Computed values

Calculations on monoclinic Al5 Ni1 Ru4 (C2/m) (+1.5% [010] uniaxial strain) with HSE06 yield a DOS within ~0.2 eV of E_F of 0.239 states/eV per atom, an elastic strain energy of 2.880 meV atom⁻¹ and an axial stress under uniaxial loading (tensile positive) of 4.779 GPa.

Calculations on trigonal ordered Ga2.5Al0.5BN4 (P3m1) with HSE06 yield a calculated band-gap energy of 4.0 eV.

Calculations on orthorhombic Mn1 O8 Sn2 Ta1 (Immm) with PBEsol yield a bulk modulus B_0 of 188 GPa.

With vdW-DF3-opt1, we obtain for rhombohedral ordered InTe0.5Se0.25S0.25 (R3m) an average volume per atom of 31 A^3/atom.

Calculations on C20H10N2 (P-1) (at 4.5 GPa) with r2SCAN+D3(BJ) yield a m_e* of 1.98 m_0.

Calculations on monoclinic Fe4 Ni3 Pt1 (C2) (+3% [100] uniaxial strain) with PBEsol yield a DOS within ~0.2 eV of E_F of 0.973 states/eV per atom, a spin polarisation near the Fermi level of -55.35 %, a maximum site-projected spin moment of 2.700 μ_B, an elastic strain energy of 7.822 meV atom⁻¹ and an axial stress under uniaxial loading (tensile positive) of 6.719 GPa.

Calculations on Pt2Ni3AgAl6 (Amm2) with r2SCAN yield a calculated band-gap energy of 0.0 eV.

With PBEsol, we obtain for monoclinic Au3 Co2 Cu5 Fe2 (Cm) (ε_biax = -1.5% in the (001) plane) an average volume per atom of 13 A^3/atom.

Calculations on cubic Br6 Rb2 Zr1 (Fm-3m) with PBEsol yield a ΔH_f of -1.8 eV/atom.

Calculations on orthorhombic C7 Ge1 Si4 (Amm2) with r2SCAN+rVV10 yield an average volume per atom of 14 A^3/atom.

Calculations on monoclinic Cd1 Ge1 O4 Zn2 (P2/m) with r2SCAN yield a calculated minimum direct band gap of 1.908 eV.

Calculations on tetragonal Nb1 Pd1 Pt1 Rh1 (P4mm) with PET-OMat-S (machine-learned potential) yield an elastic modulus C44 of 95.68 GPa, a maximum zone-centre vibrational frequency of the computational cell of 256.3 cm⁻¹, a Hill-averaged Poisson ratio of 0.331, a longitudinal wave velocity of the polycrystalline aggregate of 4.757 km/s, a transverse elastic wave velocity in the polycrystal of 2.392 km/s and a θ_D from elastic constants of 318.9 K.

With rVV10, we obtain for tetragonal Ba4 Bi2 S1 (I4/mmm) (under 3 GPa pressure) a calculated band-gap energy of 0.5 eV.

Calculations on trigonal Hf1 O8 P2 Sr1 (P-3) with PBEsol yield a lowest optical phonon frequency at Γ (imaginary shown as negative) of -46.91 cm⁻¹, a photon energy at which the absorption coefficient reaches 10 μm⁻¹ of 5.360 eV, a reflectivity at 589 nm of 8.485 %, a real refractive index (589 nm) of 1.822, a 589 nm extinction coefficient of 0.000 and a real refractive index (193 nm) of 1.817.

Calculations on rhombohedral Ca1 O8 Rb2 Se2 (R-3m) with r2SCAN yield a bulk modulus B_0 of 46 GPa.

With PBEsol+U, we obtain for orthorhombic Ba1 Cr2 O5 (Pmmn) a magnetic moment per atom of 0.0 μ_B/atom.

Calculations on orthorhombic Ag3 Al10 Cu2 Pt1 (Amm2) with PET-MAD-S 1.6 (machine-learned potential) yield an average volume per atom of 15 A^3/atom.

With r2SCAN, we obtain for AgGaSeSO8 (C2/m) (C2/m order with 100% unlike pairs) (remark: doubtful) a hole eff. mass (directional harmonic avg.) of 5.326 m_0.

With SevenNet-l3i5 (machine-learned potential), we obtain for hexagonal O1 Sc2 Ti1 (P6_3/mmc) (ε_biax = +1% in the (0001) plane) an elastic strain energy of 1.662 meV atom⁻¹ and a mean in-plane normal stress in the tension-positive convention of 1.576 GPa.

Calculations on orthorhombic Co1 Mn1 Ni2 (Pmmm) (ε_biax = +0.75% in the (001) plane) with MACE-MPA-0 (machine-learned potential) yield an elastic strain energy of 1.538 meV atom⁻¹ and a mean in-plane normal stress in the tension-positive convention of 2.861 GPa.

With PBEsol, we obtain for tetragonal As1 Nb1 (I4_1md) a lowest optical phonon frequency at Γ (imaginary shown as negative) of 150.4 cm⁻¹.

With SevenNet-l3i5 (machine-learned potential), we obtain for orthorhombic C2 Fe1 V2 (Cmc2_1) a lowest optical phonon frequency at Γ (imaginary shown as negative) of 113.9 cm⁻¹.

With r2SCAN, we obtain for trigonal ordered Hf0.5Zr1.5SnAs (P3m1) a DOS within ~0.2 eV of E_F of 0.676 states/eV per atom.

With PBEsol, we obtain for rhombohedral ordered Cd0.25Hg0.75S (R3m) (-2.4% [11-20] uniaxial strain) an elastic strain energy of 2.164 meV atom⁻¹ and an axial stress under uniaxial loading (tensile positive) of -1.097 GPa.

With r2SCAN, we obtain for cubic Cu3 N1 (Pm-3m) ((110)-plane biaxial strain: +1.6%, cell clamped out of plane) a mean nearest-neighbour (NN) spacing of 1.912 Å, a shortest Cu–X distance (X in the first shell) of 1.909 Å and a distance from copper to the furthest atom in its first coordination sphere of 1.924 Å.

Calculations on triclinic ordered SiS1.5Se0.5 (P-1) (P-1 site ordering, fraction of unlike pairs = 50%) with LDA (remark: doubtful: it includes the strain energy of another functional's geometry) yield a ΔH_f of -0.6 eV/atom.

Calculations on orthorhombic Al1 Ga6 P1 Sb6 (Imm2) with PET-OMAD-S (machine-learned potential) yield a θ_D from elastic constants of 252.6 K.

Calculations on CaY2ZrO6 (R3) with SCAN+rVV10 (remark: doubtful) yield a hole eff. mass (directional harmonic avg.) of 2.778 m_0.

With r2SCAN, we obtain for trigonal Cr1 N3 V1 Zr1 (P3m1) (ε_biax = +1.5% in the (0001) plane) (remark: doubtful) a m_L (most magnetic element) of -0.021 μ_B, an elastic strain energy of 7.100 meV atom⁻¹ and a mean in-plane normal stress in the tension-positive convention of 7.106 GPa.

With HSE12s, we obtain for BAl3P2As2 (Cmm2) a calculated minimum direct band gap of 1.513 eV.

In experiments on BaTiSe3 (P31c), the band gap is 0.2 eV (lowest absorption edge in polarised infrared transmission). With GW (G0W0 from PBE), we obtain for BaTiSe3 (P3m1) a calculated band-gap energy of 1.2 eV.

Calculations on trigonal Ag1 O6 Os1 Ta1 (P312) (ε_biax = +2% in the (0001) plane) with PBEsol yield an average volume per atom of 13 A^3/atom.